DFT results

crystal; space group; system; method; remark; result; measured
cubic iron nitride (Fe4N); Pm-3m, no. 221; uniaxial [001] strain of +1%, laterally clamped; rSCAN; doubtful; "strain energy 1.052 meV per atom; tension-positive uniaxial stress 3.019 GPa"; -
rhombohedral Mg5 Se2 Te3; R3m, no. 160; -; PET-OMAD-S (machine-learned potential); -; formation energy from the elements -0.96 eV atom⁻¹; -
orthorhombic C1 N3 V4; Cmmm, no. 65; -; LAK; -; computed energy gap 0.00 eV; -
rhombohedral Ge2 N4 Si1; R3m, no. 160; biaxial ε∥ = +4.5%, (11-20) plane; PBEsol; -; average volume per atom 10.1 Å^3/atom; -
trigonal C2 Ge1 Si1; P3m1, no. 156; -; LDA; without LO-TO splitting; highest Γ-point phonon frequency 809 cm⁻¹; -
RuCoSi4; P4/mmm; at 4 GPa; PBEsol; -; electronic density of states near the Fermi level (within about 0.2 eV) 0.399 states/eV per atom; -
monoclinic Ge2 Pd1 Pt2 Si2 V1; Pm, no. 6; -; MACE-MPA-0 (machine-learned potential); -; bulk modulus B0 150 GPa; -
6H-SiC; P63mc; started as P63mc (form 2); EDIP (force field); -; energy difference ΔE with respect to the zincblende phase 0.00 meV per atom; -
monoclinic cobalt vanadium oxide (Co2V4O13); C2/m, no. 12; -; PBE+U; -; largest single-site spin moment (m_max) 2.670 μB; -
TaCu; Cmmm; on the lattice of TaAg; PBE; -; "mean nearest-neighbour (NN) spacing 2.760 Å; mean Cu-site bond distance (CN = 14) 3.046 Å"; -
CrSi2; P6422; -; GW (G0W0@PBE); -; computed energy gap 0.50 eV; band gap 0.3 eV (approximate)
NbRu; P4/mmm; -1.2% uniaxial strain along [110]; PBE; -; average volume per atom 15.9 Å^3/atom; unstrained NbRu (P4/mmm): volume 15.88 Å³/atom (diffraction)
monoclinic Fe-Co-Pd compound Fe3Co2Pd5; C2/m, no. 12; -; PBE; -; "lattice parameter a 13.69 Å; b-axis length 3.794 Å; cell parameter along the c axis 5.368 Å; ρ_calc 9.950 g/cc; mean nearest-neighbour (NN) spacing 2.661 Å; ∠(a, c) of the conventional cell 101.8 °"; -
tetragonal Cr2 S1 Se1; P4mm, no. 99; in the unit cell of Fe2SSe; LDA; doubtful; magnetic moment 0.20 Bohr magnetons per atom; -
rhombohedral platinum nickel sulfide (Pt3NiS4); R3m, no. 160; -; PBE; -; electronic density of states near the Fermi level (within about 0.2 eV) 0.575 states/eV per atom; -
TiTaNbN3; Pmm2; -; PET-MAD-S 1.6 (machine-learned potential); -; lowest zone-center optical phonon frequency (negative if imaginary) 137.2 cm⁻¹; -
rhombohedral gallium aluminum antimonide (GaAl4Sb5); R3m, no. 160; -; LDA; -; computed lowest direct band-gap energy E_dir 0.728 eV; Al0.8Ga0.2Sb (alloy, F-43m): band gap 1.49 eV (300 K, cast ingot, p-type 8.6e17 to 2.8e18 cm-3, optical)
Ga5AlSb6; P3m1; -; PBEsol; -; "ρ_calc 5.337 g/cc; mean nearest-neighbour (NN) spacing 2.648 Å; lattice parameter a 4.315 Å; cell parameter along the c axis 21.34 Å; mean Sb-site bond distance (CN = 4) 2.651 Å"; -
Mg2CdZnO4; Pm; -; revPBE+D3(BJ); -; computed energy gap 1.29 eV; -
BaMg2Pb; P4/mmm; -; LAK; -; formation energy from the elements -0.05 eV atom⁻¹; -
tetragonal hafnium zirconium titanium oxide (Hf2ZrTiO8); P-42m, no. 111; +0.75% [100] uniaxial strain; PBEsol; -; "cell parameter along the c axis 5.027 Å; ρ_calc 8.123 g/cc; mean nearest-neighbour (NN) spacing 1.988 Å; shortest Ti nearest-neighbour distance 1.861 Å; distance from titanium to the furthest atom in its first coordination sphere 1.861 Å; mean strain normal to the load axis -0.204 %"; -
monoclinic P2 Sb1; P21/m, no. 11; -; r²SCAN+D3(BJ); doubtful: it includes the strain energy of another functional's geometry; formation energy from the elements 0.23 eV atom⁻¹; -
trigonal Ga4 K4 S1 Se7; P3m1, no. 156; under an applied pressure of 2 GPa; r²SCAN; -; electronic density of states near the Fermi level (within about 0.4 eV) 0.829 states/eV per atom; -
monoclinic hafnium vanadium selenide (HfVSe4); C2/m, no. 12; -; optB86b-vdW; -; magnetic moment 0.19 Bohr magnetons per atom; -